crystal & space group & case & theory & remark & maximum zone-center phonon frequency (no LO-TO splitting) [cm^-1] & observed \\
\hline
SrZrAg2Zn2 & P-3m1 & - & PET-OMAD-S (machine-learned potential) & without LO-TO splitting & 189 & - \\
InAlBAs3 & P3m1 & - & HSE06 hybrid DFT & without LO-TO splitting & 640 & - \\
InAl$_{3}$P$_{3}$Sb & Pmm2 & -1.5% (001) biaxial strain & PET-OMAD-S (machine-learned potential) & without LO-TO splitting & 424 & - \\
SrPtGe$_{3}$ & I4mm & external pressure of 5 GPa & MACE-MPA-0 (machine-learned potential) & without LO-TO splitting & 217 & - \\
Ag$_{2}$Cu$_{3}$Zn & P4/mmm & - & DFT (PBEsol) & without LO-TO splitting & 220 & - \\
ZnAu$_{3}$ & Pm$\bar{3}$m & - & PET-OMAD-S (machine-learned potential) & without LO-TO splitting & 153 & - \\
Sr$_{2}$CdI$_{6}$ & C2/m & - & r²SCAN+rVV10 & without LO-TO splitting & 153 & - \\
InSnSb$_{2}$ & R$\bar{3}$m & - & DFT (PBEsol) & without LO-TO splitting & 121 & - \\
NbRh$_{2}$ & Fd$\bar{3}$m & - & HSE12 & without LO-TO splitting & 347 & - \\
D022 NbPd$_{3}$ & I4/mmm & - & rev-vdW-DF2 & without LO-TO splitting & 208 & - \\
Zn$_{3}$Sn$_{2}$SiP$_{6}$ & C2 & - & r2SCAN meta-GGA & without LO-TO splitting & 470 & - \\
kotulskite (PdTe) & - & +0.5% (0001) biaxial strain & DFT (PBEsol) & without LO-TO splitting & 190 & - \\
In2Al3Sb5 & R3m & - & PET-OMAD-S (machine-learned potential) & without LO-TO splitting & 316 & - \\
Y3Co2Zn & P4/mmm & - & r2SCAN meta-GGA & without LO-TO splitting & 178 & - \\
GdCuOSe & P4/nmm & - & DFT (PBEsol) & without LO-TO splitting & 496 & - \\
Sr$_{2}$NiAuP$_{2}$ & P$\bar{6}$m2 & - & HISS & without LO-TO splitting & 287 & - \\
Cd$_{2}$SeTe & I$\bar{4}$2d & external pressure of 1 GPa & HSE06 hybrid DFT & without LO-TO splitting & 184 & - \\
ZnSe & R3m & using the ZnS cell parameters & DFT (PBEsol) & without LO-TO splitting & 291 & unstrained ZnSe (zincblende, F-43m): highest zone-centre phonon 207 cm⁻¹ (Raman scattering) \\
Eu$_{2}$FeH$_{6}$ & Fm$\bar{3}$m & - & DFT (PBEsol) & without LO-TO splitting & 1597 & - \\
Ge$_{5}$C & P$\bar{3}$m1 & - & DFT (PBEsol) & without LO-TO splitting & 615 & - \\
HfIrCo$_{4}$ & F$\bar{4}$3m & - & DFT (PBEsol) & without LO-TO splitting & 368 & - \\
antifluorite Mg$_{2}$C & - & - & SevenNet-0+D3(BJ) (machine-learned potential) & without LO-TO splitting & 523 & - \\
ZrNbC & P$\bar{6}$2m & - & PET-OMat-S (machine-learned potential) & without LO-TO splitting & 452 & - \\
CaAg & Cmcm & - & SevenNet-l3i5 (machine-learned potential) & without LO-TO splitting & 169 & - \\
InGa$_{3}$P$_{3}$As & Amm2 & uniaxial strain ∥ [001]: +0.5% & DFT (PBEsol) & without LO-TO splitting & 355 & - \\
CaCu2SiS4 & I-42m & +1.6% uniaxial strain along [100] & SevenNet-l3i5 (machine-learned potential) & without LO-TO splitting & 485 & - \\
NiNbAl$_{2}$ & P4/mmm & - & DFT (PBEsol) & without LO-TO splitting & 399 & - \\
Ga$_{3}$AlPAs$_{3}$ & R3m & +2.4% (11$\bar{2}$0) biaxial strain & HSE06 hybrid DFT & without LO-TO splitting & 369 & - \\
SiSn & P63mc & -2% biaxial strain in the (0001) plane & HSE06 hybrid DFT & without LO-TO splitting & 370 & - \\
CdZn2Te3 & Cc & -1.5% biaxial strain in the (001) plane & r2SCAN meta-GGA & without LO-TO splitting & 187 & - \\
Na$_{2}$RhO$_{2}$F & P$\bar{3}$m1 & - & optB88-vdW & without LO-TO splitting & 508 & - \\
NbCo2Cu & Fm-3m & +1.5% biaxial strain in the (001) plane & DFT (PBEsol) & without LO-TO splitting & 249 & - \\